First-principles data

Compound, Symmetry, System, measured, Functional, Mean atomic volume [Å^3/atom]
AlB2N3, P3m1, 2.5 GPa, -, DFT-PBEsol, 7
RhCu2Ga, P4/mmm, -, -, DFT-PBEsol, 13
CsCl-type CsAu, -, -, volume = 38.71 Å³/atom (diffraction), DFT-r2SCAN, 39
SbInSe3, R3c, -, -, DFT-r2SCAN, 29
YTiP2, R-3m, -, -, DFT-HSE06, 18
YScCu2O4, P-3m1, -, -, DFT-r2SCAN, 14
CaSF, C2/m, -, -, PET-MAD-S 1.6 (machine-learned potential), 18
In3AsS3, Cm, -, -, DFT-r2SCAN, 28